First-principles data

According to hybrid DFT (HSE06), In3B2As5 in #44 has a calculated direct gap E_g,dir of 0.599 eV.
At the vdW-DF3-opt2 level, BaCu2O2 in #141 shows a calculated direct gap E_g,dir of 1.437 eV.
At the hybrid DFT (HSE06) level, Sr3Sb2P in #189 (+2.4% shear strain between [1-100] and [11-20]) shows a calculated direct gap E_g,dir of 1.389 eV, an energy relative to the unstrained structure of 1.204 meV per atom and a σ_shear of 0.468 GPa.
When BaSrTi2O6 (alloy, Pm-3m) is measured, the smallest direct gap is 3.96 eV (film, optical transmittance). According to LDA (VWN), BST 50/50 (BaSrTi2O6) in #160 has a calculated direct gap E_g,dir of 2.078 eV.
According to hybrid DFT (HSE06), strontium zirconium trioxide (SrZrO3) in #63 has a calculated direct gap E_g,dir of 5.112 eV.
At the DD-RSH-CAM level, C5H6N2O5 in P-1 (at 2 GPa) shows a calculated direct gap E_g,dir of 5.143 eV.
According to hybrid DFT (HSE06), HfSnSe4 in Imm2 has a calculated direct gap E_g,dir of 1.408 eV.
At the hybrid DFT (HSE06) level, MgSn3PbSe5 in #8 shows a calculated direct gap E_g,dir of 0.785 eV.
In experiments on ZnTe (F-43m) at ambient pressure, the band gap is 2.26 eV. According to PBE0, zinc telluride (ZnTe) in #62 (at 2 GPa) has a calculated direct gap E_g,dir of 3.051 eV.
At the HSE06@PBE level, KO3Br in P21/m (on the lattice of KO3Cl) shows a calculated direct gap E_g,dir of 5.748 eV.
At the hybrid DFT (HSE06) level, Sr2ZrPdO6 in Fm-3m shows a calculated direct gap E_g,dir of 3.167 eV.
At the GW (G₀W₀@r²SCAN) level, Ge2S3H2 in #148 (+0.75% biaxial strain in the (0001) plane) shows a calculated direct gap E_g,dir of 4.748 eV.
At the hybrid DFT (HSE06) level, MgAg2F8 in I422 (on the lattice of MgCu2F8) shows a calculated direct gap E_g,dir of 3.160 eV and a median of the optical transition energies of 6.479 eV.
When unstrained SnO (P4/nmm) is measured, the smallest direct gap is 2.27 eV. At the PBEsol+D3 level, tin(II) oxide (SnO) in #31 (-1% biaxial strain in the (100) plane) shows a calculated direct gap E_g,dir of 1.835 eV.
According to DFT (r2SCAN), Pd2AgS4 in #10 (remark: doubtful: the gap is so narrow that the bands may be crossed or inverted) has a calculated direct gap E_g,dir of 0.522 eV.
According to hybrid DFT (HSE06), Cd3Be2Se5 in #44 has a calculated direct gap E_g,dir of 2.230 eV.
According to r²SCAN+D3(BJ)-ATM, C7H3ClN2O2 in #2 (at 6 GPa) has a calculated direct gap E_g,dir of 2.486 eV.
At the vdW-DF-cx level, Sn2Ge5Se3Te4 in #8 (remark: doubtful: the gap is so narrow that the bands may be crossed or inverted) shows a calculated direct gap E_g,dir of 0.198 eV.
According to HSE06+D3(BJ), SnPt4S10 in #12 (at 3 GPa) has a calculated direct gap E_g,dir of 1.332 eV.
According to r²SCANh, PbMg2SeTe2 in #8 has a calculated direct gap E_g,dir of 2.619 eV.
According to SG4, Sr3CaHg4O8 in #6 has a calculated direct gap E_g,dir of 0.471 eV.
According to DD-r²SCANH, Pb2ScBiO6 in #225 (on the lattice of Ba2ScBiO6) has a calculated direct gap E_g,dir of 3.615 eV.
At the DFT-PBEsol level, Cs3AgGe4 in #59 shows a calculated direct gap E_g,dir of 1.203 eV.
According to DFT-PBEsol, Hf2GeSiO8 in #82 (+0.5% biaxial strain in the (001) plane) has a calculated direct gap E_g,dir of 4.566 eV.